Calculated properties

Crystal, Space group, Case, Method, Remark, Result, experimental value
ordered Ga₀.₅Al₀.₅As₀.₅P₀.₅, Cm, under uniaxial strain of -1.5% in the [100] direction, r2SCAN meta-GGA, -, cell volume per atom 21.4 Å³ per atom, -
InAlSb2, P-4m2, -, GGA-PBE, -, Voigt–Reuss–Hill shear modulus 24.17 GPa; Hill Young's modulus EH 61.24 GPa; C11 80.92 GPa; C12 18.41 GPa; C13 32.52 GPa, -
MoSTe, Cm, +4.5% uniaxial strain along [001], PET-OMat-S+D3(BJ) (machine-learned potential), -, cell volume per atom 21.6 Å³ per atom, -
Li4MgZnSiGeO8, Pm, -, GGA-PBEsol, -, cell volume per atom 10.4 Å³ per atom, -
ZrVN2, P-3m1, -3% biaxial strain in the (0001) plane, SevenNet-l3i5 (machine-learned potential), -, cell volume per atom 10.4 Å³ per atom, -
Pd₂Ni₂PtSi₃, Pm, -, GGA-PBE, -, ΔHf -0.41 eV/atom, -
ZrTiSi2, Pmc21, -1% uniaxial strain along [100], DFT-LDA, -, largest Zr–ligand distance in the first coordination shell 2.853 Å; average lateral strain 0.304 %, -
ordered Ge₀.₇₅Sn₀.₂₅, P-4m2, under uniaxial strain of +2.4% in the [110] direction, GGA-PBE, -, density of states within about 0.2 eV of the Fermi energy 0.071 states/eV per atom; strain-induced change in total energy 3.104 meV atom⁻¹; uniaxial stress σ (positive in tension) 1.589 GPa, -
FePt₄Co₃, P-4m2, +0.75% isotropic strain within the (001) plane, GGA-PBEsol, -, cell parameter a 3.769 Å; c lattice constant 7.379 Å; ρ_calc 16.05 g/cm³; ⟨dNN⟩ 2.578 Å; smallest first-neighbour distance of cobalt 2.542 Å; largest Co–ligand distance in the first coordination shell 2.715 Å, -
CaCdBiF, P4/nmm, -, GGA-PBEsol, -, Voigt–Reuss–Hill shear modulus 18.59 GPa; Hill Young's modulus EH 49.24 GPa; C11 88.85 GPa; C12 28.08 GPa; C13 32.52 GPa, -
Fe2Co2PtNi, Amm2, -1% biaxial strain in the (001) plane, GGA-PBE, -, total magnetic moment per atom 1.68 μ_B/atom, -
Li₆MgCl₈, Fm-3m, -, PET-OMAD-S (machine-learned potential), without LO-TO splitting, maximum zone-center phonon frequency (no LO-TO splitting) 395 cm^-1, -
GaBSb₂, P-4m2, under an applied pressure of 4 GPa, BLYP, -, cell volume per atom 23.7 Å³ per atom, -
ordered ZnS₀.₂Te₀.₈, R3m, -, GGA-PBE, -, cell volume per atom 27.6 Å³ per atom, -
cubic ZrO₂, Fm-3m, -, GGA-PBEsol, -, calculated smallest direct gap 3.752 eV, "ZrO2 (monoclinic, P21/c): smallest direct gap = 5.3 eV (electron energy loss spectroscopy)"
Cd₆Se₅Te, P3m1, -, DFT-LDA, -, ΔHf -0.41 eV/atom, -
ScY₆Li, P-6m2, -, GGA-PBE, without LO-TO splitting, maximum zone-center phonon frequency (no LO-TO splitting) 265 cm^-1, -
CrSbCo₂O₆, Cmcm, -, PBE+U, -, cell parameter a 7.994 Å; b lattice parameter 12.65 Å; c lattice constant 5.370 Å, -
Cd₆ZnSTe₆, Cm, -, GGA-PBEsol, -, average electron effective mass 0.06 m_0, -
Ti₄ZnPbC₂, P-6m2, under uniaxial strain of -1% in the [11-20] direction, GGA-PBE, -, cell volume per atom 14.8 Å³ per atom, -
PtNi₃Pb₂Si₂, Pm, -, GGA-PBE, -, density of states within about 0.2 eV of the Fermi energy 0.377 states/eV per atom, -
beta-Ge3N4, P63/m, started as P63/m, PBE+D3(BJ), -, cell volume per atom 12.6 Å³ per atom, -
ordered Sn₀.₂₅Ge₀.₂₅Si₀.₅O₂, C2, +2% isotropic strain within the (010) plane, PBE0@PBE, -, calculated bandgap energy 6.12 eV, -
orthorhombic Mo₂C, -, -, GGA-PBE, -, largest Mo–ligand distance in the first coordination shell 2.126 Å, -